{"formula": "Fe3IrZr2", "sg": "R-3m, no. 166", "xc": "DFT (r2SCAN)", "net magnetization [Bohr magnetons per atom]": 1.11}
{"formula": "AuRh3Zn4", "sg": "Pmmm, no. 47", "xc": "DFT (r2SCAN)", "net magnetization [Bohr magnetons per atom]": 0.00}
{"formula": "ErGeTi", "sg": "P4/nmm, no. 129", "xc": "DFT (r2SCAN)", "remark": "4f moments left out", "net magnetization [Bohr magnetons per atom]": 0.17, "experiment": "saturation moment per atom = 2.767 μB (polycrystal, in a saturating field, 2 K, magnetisation isotherm up to 7 T)"}
{"formula": "Ta4NbW4", "sg": "I4/mmm", "xc": "DFT (r2SCAN)", "net magnetization [Bohr magnetons per atom]": 0.00}
{"formula": "IrNi2Sc3", "sg": "P4/mmm, no. 123", "xc": "r²SCAN+rVV10", "net magnetization [Bohr magnetons per atom]": 0.00}
{"formula": "Ga2NiY", "sg": "Cmcm, no. 63", "xc": "DFT (r2SCAN)", "net magnetization [Bohr magnetons per atom]": 0.00}
{"formula": "LaO6Ti2Y", "sg": "Pmc21, no. 26", "xc": "r²SCAN+U", "net magnetization [Bohr magnetons per atom]": 0.00}
{"formula": "CuGeLi2", "sg": "F-43m, no. 216", "xc": "DFT (r2SCAN)", "net magnetization [Bohr magnetons per atom]": 0.00}
{"formula": "AuPSi", "sg": "R3m, no. 160", "xc": "DFT (r2SCAN)", "net magnetization [Bohr magnetons per atom]": 0.00}
{"formula": "BiIn2Te", "sg": "P4/mmm, no. 123", "xc": "r²SCAN+rVV10", "net magnetization [Bohr magnetons per atom]": 0.00}
{"formula": "Cu2Ga3Zr2", "sg": "I4/mmm, no. 139", "xc": "DFT (r2SCAN)", "net magnetization [Bohr magnetons per atom]": 0.00}
{"formula": "InS6Sc3", "sg": "I41/amd, no. 141", "xc": "DFT (r2SCAN)", "net magnetization [Bohr magnetons per atom]": 0.00}
{"formula": "Sr3Rh4Ga4", "sg": "I-43m", "xc": "DFT (r2SCAN)", "net magnetization [Bohr magnetons per atom]": 0.00}
{"formula": "Ag2MgO4Si", "sg": "Pc, no. 7", "xc": "hybrid DFT (HSE06)", "net magnetization [Bohr magnetons per atom]": 0.00}
{"formula": "BiIn2Pt3", "sg": "P6/mmm, no. 191", "xc": "r²SCAN+rVV10", "net magnetization [Bohr magnetons per atom]": 0.00}
{"formula": "B4Co5Mg2", "sg": "Fmmm, no. 69", "xc": "DFT (r2SCAN)", "remark": "the magnetic order is undecided", "net magnetization [Bohr magnetons per atom]": 0.07}
{"formula": "Se2Tb", "sg": "P21/c, no. 14", "xc": "DFT (r2SCAN)", "remark": "4f moments left out", "net magnetization [Bohr magnetons per atom]": 0.00}
{"formula": "Cu4Ge4Zr3", "sg": "Immm, no. 71", "xc": "DFT (r2SCAN)", "net magnetization [Bohr magnetons per atom]": 0.00}
{"formula": "Al31Bi16FeSb16", "sg": "C2, no. 5", "xc": "r²SCAN+rVV10", "net magnetization [Bohr magnetons per atom]": 0.00}
{"formula": "P2Ru2Y", "sg": "I4/mmm, no. 139", "xc": "DFT (r2SCAN)", "net magnetization [Bohr magnetons per atom]": 0.00}
{"formula": "Li2Pb2S3", "sg": "R-3m, no. 166", "xc": "HSE06+D3", "net magnetization [Bohr magnetons per atom]": 0.00}
{"formula": "GeLaSb", "sg": "Cmcm, no. 63", "xc": "r²SCAN+rVV10", "net magnetization [Bohr magnetons per atom]": 0.00}
{"formula": "Be8Ge3NiP16Si4", "sg": "I-4, no. 82", "xc": "DFT (r2SCAN)", "remark": "the magnetic order is undecided", "net magnetization [Bohr magnetons per atom]": 0.00}
{"formula": "LiSc15C8", "sg": "P3m1", "xc": "DFT (r2SCAN)", "remark": "the magnetic order is undecided", "net magnetization [Bohr magnetons per atom]": 0.02}
{"formula": "ordered DySe0.5S0.5", "sg": "R3m, no. 160", "xc": "r²SCAN+rVV10", "remark": "4f moments left out", "net magnetization [Bohr magnetons per atom]": 0.00}
{"formula": "Ga2OSc4", "sg": "I4/mmm, no. 139", "xc": "DFT (r2SCAN)", "net magnetization [Bohr magnetons per atom]": 0.00}
{"formula": "HgAsP", "sg": "R3m", "xc": "r²SCAN+rVV10", "net magnetization [Bohr magnetons per atom]": 0.00}
{"formula": "Ag18Al9BiIn8O36", "sg": "P-3m1, no. 164", "xc": "r²SCANh", "net magnetization [Bohr magnetons per atom]": 0.00}
{"formula": "BaF5Y", "sg": "C2/c, no. 15", "xc": "DFT (r2SCAN)", "net magnetization [Bohr magnetons per atom]": 0.00}
{"formula": "Bi15CrMg32O72", "sg": "P3, no. 143", "xc": "DFT (r2SCAN)", "remark": "the magnetic order is undecided", "net magnetization [Bohr magnetons per atom]": 0.01}
{"formula": "B3C16GaHg2N16", "sg": "P3m1, no. 156", "xc": "HSE06+D3", "net magnetization [Bohr magnetons per atom]": 0.00}
{"formula": "Ag2ZnGeTe4", "sg": "I-4", "xc": "r²SCAN+rVV10", "net magnetization [Bohr magnetons per atom]": 0.00}